First-principles data

Task: estimate the DFT-PBE result for a (110) slab of aluminium arsenide (AlAs) (about 10 Å thick).
Answer: computed direct gap E$_{g}$,dir 1.307 eV

Task: estimate the TPSS result for TiGeO4 [P21/c].
Answer: computed direct gap E$_{g}$,dir 1.656 eV

Task: estimate the DFT-PBEsol result for the (100) face of In1 Li2 O4 Sc1 [I$\bar{4}$m2, no. 119] (8.5 Å film).
Answer: computed direct gap E$_{g}$,dir 2.961 eV

Task: estimate the PBE0@PBE result for a free-standing 2D crystal of S3 Se3 Zr2 [Pm, no. 6] (1 layer).
Answer: computed direct gap E$_{g}$,dir 2.073 eV

Task: estimate the HSE06@PBE result for the (100) face of Hf1 O4 Sn1 [Cmmm, no. 65] (10.2 Å film).
Answer: computed direct gap E$_{g}$,dir 2.933 eV

Q: What does DFT (LDA) give for zinc-blende GaAs [F-43m]?
A: The computed direct gap E$_{g}$,dir is 0.286 eV.
When GaAs (F-43m) is measured, the band gap is 1.42 eV (sphalerite, 298 K).

Task: estimate the HSE06@PBE result for a free-standing 2D crystal of rhombohedral germanium(II) selenide (2 layers).
Answer: computed direct gap E$_{g}$,dir 2.138 eV
Experimentally, GeSe (Pnma) has a smallest direct gap of 1.52 eV (nanostructure, 4 layers, diffuse reflectance).

Q: What does DFT-PBE give for the (11$\bar{2}$0) face of C2 Cs2 Pd1 [P$\bar{3}$m1, no. 164] (5.7 Å film)?
A: The computed direct gap E$_{g}$,dir is 1.202 eV.

Q: What does PBEsol+D3 give for the (11$\bar{2}$0) face of Ga2 In1 P3 [P3m1, no. 156] (3.9 Å film)?
A: The computed direct gap E$_{g}$,dir is 1.977 eV.

Q: What does DFT-PBEsol give for the (100) face of K1 La1 O4 Ti1 [P4/nmm, no. 129] (7.6 Å film)?
A: The computed direct gap E$_{g}$,dir is 2.987 eV.
Experimentally, bulk K1 La1 O4 Ti1 (P4/nmm) has a band gap of 4.09 eV (powder).

Q: What does PBE+D3 give for the (100) surface of AgCuAs2S2 [Pmn21] (3.9 Å film)?
A: The computed direct gap E$_{g}$,dir is 0.350 eV.

Task: estimate the DFT-PBE result for the (111) surface of diamond cubic Si [Fd-3m] (15.7 Å film, hydrogen-capped).
Answer: computed direct gap E$_{g}$,dir 1.601 eV
Measurements on bulk Si (Fd-3m) find a smallest direct gap of 3.4 eV (300 K).

Q: What does DFT-PBE give for Ga1 In2 O6 Sc1 [P$\bar{6}$m2, no. 187]?
A: The computed direct gap E$_{g}$,dir is 1.807 eV.

Task: estimate the HSE03 result for the (11$\bar{2}$0) face of In1 O3 Sc1 [R3c, no. 161] (10.8 Å film).
Answer: computed direct gap E$_{g}$,dir 3.263 eV

Q: What does DFT-HSE06 give for the (110) face of zinc-blende SiGe (6.0 Å film, hydrogen-capped)?
A: The computed direct gap E$_{g}$,dir is 2.230 eV.

Task: estimate the HSE06@PBE result for the (110) face of zinc-blende tin monocarbide (9.0 Å film, hydrogen-capped).
Answer: computed direct gap E$_{g}$,dir 2.479 eV

Q: What does HSE06@PBE give for the (11$\bar{2}$0) face of Cd1 Mg1 S2 [R3m, no. 160] (8.1 Å film)?
A: The computed direct gap E$_{g}$,dir is 3.362 eV.

Q: What does DFT-PBE give for the (110) face of sphalerite zinc telluride (12.9 Å film)?
A: The computed direct gap E$_{g}$,dir is 1.733 eV.
Experimentally, bulk ZnTe (F-43m) has a band gap of 2.26 eV.

Task: estimate the HSE06@PBE result for diantimony triselenide (Sb$_{2}$Se$_{3}$) [Pnma, no. 62].
Answer: computed direct gap E$_{g}$,dir 1.242 eV
When it is measured, the smallest direct gap is 1.22 eV.

Q: What does PBEsol+D3(BJ) give for a free-standing 2D crystal of Ga4 S2 Se1 Te1 [Cm, no. 8] (1 layer)?
A: The computed direct gap E$_{g}$,dir is 1.478 eV.

Task: estimate the HSE06@PBE result for a (001) slab of indium orthotantalate (InTaO$_{4}$) (about 8 Å thick).
Answer: computed direct gap E$_{g}$,dir 4.313 eV

Task: estimate the DFT-PBEsol result for the (110) surface of ZrNF [F-43m] (9.1 Å film).
Answer: computed direct gap E$_{g}$,dir 3.050 eV

Q: What does PBE+D3(BJ) give for Cu2WS2Se2 [Cmm2]?
A: The computed direct gap E$_{g}$,dir is 1.494 eV.

Q: What does HSE06@PBE give for the (11$\bar{2}$0) face of C2 K2 Pt1 [P$\bar{3}$m1, no. 164] (7.6 Å film)?
A: The computed direct gap E$_{g}$,dir is 1.197 eV.

Task: estimate the DFT-HSE06 result for Ge1 Sn1 Te2 [Cm, no. 8].
Answer: computed direct gap E$_{g}$,dir 0.473 eV

Task: estimate the DFT (LDA) result for monoclinic InGaO$_{3}$ [C2/m, no. 12].
Answer: computed direct gap E$_{g}$,dir 1.646 eV
When it is measured, the band gap is 3.3 eV (β-Ga2O3 type, approximate).

Q: What does DFT-HSE06 give for the (100) face of Ga1 N4 Sc3 [I4/mmm, no. 139] (9.0 Å film)?
A: The computed direct gap E$_{g}$,dir is 2.061 eV.

Task: estimate the DFT-r2SCAN result for the (10$\bar{1}$0) face of 4H-zinc monosulfide (10.0 Å film).
Answer: computed direct gap E$_{g}$,dir 2.366 eV
Measurements on bulk ZnS (4H, P63mc) find a band gap of 3.85 eV.

Task: estimate the HSE06@PBE result for the (100) face of Mg4 O5 Zn1 [C2/m, no. 12] (17.2 Å film).
Answer: computed direct gap E$_{g}$,dir 1.789 eV

Task: estimate the HSE06@PBE result for beta-trisilicon tetranitride.
Answer: computed direct gap E$_{g}$,dir 6.033 eV
Experimentally, Si3N4 (cubic spinel, Fd-3m) has a band gap of 4.8 eV (powder, soft X-ray absorption and emission spectroscopy).

Q: What does DFT-PBE give for the (100) face of O2 Rb2 Sn1 [P2$_{1}$2$_{1}$2$_{1}$, no. 19] (5.9 Å film)?
A: The computed direct gap E$_{g}$,dir is 1.901 eV.

Q: What does PBE0@PBE give for S3 Te1 Zn4 [P3m1, no. 156]?
A: The computed direct gap E$_{g}$,dir is 1.869 eV.